DFT results

crystal	space group	system	method	remark	result	experiment
Nb4CrMoB4	P4/m	-	PBEsol+SOC	-	density of states within about 0.2 eV of the Fermi level 0.330 states/eV per atom	-
NbMo3Se7Te	P3m1	-	r²SCAN+D3(BJ)	-	volume 21.3 Å³/atom	-
Li2ZnSiO4	C2/m	-	r2SCAN meta-GGA	-	calculated smallest direct gap 4.898 eV	-
NbCo7	Fm-3m	-	OFR2	-	calculated band gap 0.00 eV	-
Zn7S3Se4	Imm2	-	DFT (PBEsol)	-	hole mass (harmonic mean over directions) 0.302 m_e	-
ScNbMnFe	P4/nmm	-	PBEsol+DMFT	-	largest lasting moment of a d shell in the paramagnet 0.469 μB; largest instantaneous moment of a d shell 1.927 μB; mass enhancement of the quasiparticles 1.433	-
Bi2TeO6	Aea2	-1.5% biaxial strain in the (001) plane	r2SCAN meta-GGA	-	longest distance from O to its first shell of neighbours 2.358 Å; strain normal to the (001) plane 0.818 %	-
β-BeO	-	under biaxial strain of +1% in the (100) plane	HSE06+BSE	-	extinction coefficient at 193 nm 0.000	-
Na2AlH5	P4/mmm	under biaxial strain of +2.4% in the (110) plane	DFT-LDA	-	hole mass (harmonic mean over directions) 0.818 m_e; median energy of the optical transitions 6.528 eV; energy relative to the unstrained cell 1.844 meV/atom; mean in-plane stress, positive in tension 1.300 GPa	-
Sc2SbSe	R-3m	-	WC	-	calculated band gap 0.00 eV	-
MgHgZn3Se5	Imm2	-	DFT (PBEsol)	-	volume 24.4 Å³/atom	-
SrPd4O8	R-3m	-	DFT (PBEsol)	doubtful: the cells may be in different spin or electronic states, so their differences needn't come from the stated change	energy of formation -0.84 eV/atom	-
HAlSeO5	C2/c	-	r2SCAN meta-GGA	-	volume 10.5 Å³/atom	-
HfCdMg2	P4/mmm	-	r2SCAN meta-GGA	without LO-TO splitting	top optical phonon 282 cm-1	-
B2 ScCu	-	-	DFT (PBEsol)	-	elastic constant C44 53.00 GPa; Poisson's ratio (Hill average) 0.307; longitudinal speed of sound in a polycrystal 5.348 km/s; transverse speed of sound in a polycrystal 2.822 km/s; elastic Debye temperature 368.4 K	-
Ti2Pt3	Cmcm	-	r2SCAN meta-GGA	-	calculated band gap 0.00 eV	-
TaNb2MoW12	Fmmm	-	optB86b-vdW	-	density of states within about 0.4 eV of the Fermi level 0.439 states/eV per atom	-
Sr2CaIrS6	P21/c	-	MACE-MPA-0 (machine-learned potential)	-	lowest optical phonon at the zone centre (negative if imaginary) 32.98 cm⁻¹	-
Hf3MoCo2Ge3	Amm2	-	DFT (PBEsol)	-	lowest optical phonon at the zone centre (negative if imaginary) 79.92 cm⁻¹	-
MgHgZnSe3	Imm2	-	r2SCAN meta-GGA	-	energy of formation -0.83 eV/atom	-
La2Pt5Si2	P4/mmm	-	vdW-DF3-opt2	doubtful	density of states within about 0.2 eV of the Fermi level 0.422 states/eV per atom	-
rock-salt TaN	-	at 7.5 gigapascals	DFT (PBEsol)	-	volume 10.3 Å³/atom	TaN (P6/mmm) at ambient pressure: volume = 11.28 Å³/atom (diffraction)
PdCu8	I4/mmm	uniaxial [001] strain of -1.2%	GFN1-xTB (tight binding)	-	volume 13.9 Å³/atom	-
antimonselite (Sb2Se3)	-	-	HSE06+D3	-	calculated band gap 1.44 eV	band gap = 1.2 eV (300 K)